formula	symmetry	case	observed	theory	linear-response Néel temperature T_N [K]
orthorhombic CsCoO2	#33	transition: Néel	CsCoO2 (Cmce): Néel temperature 423.7 K (by muon-spin relaxation)	r2SCAN linear response, Monte Carlo	616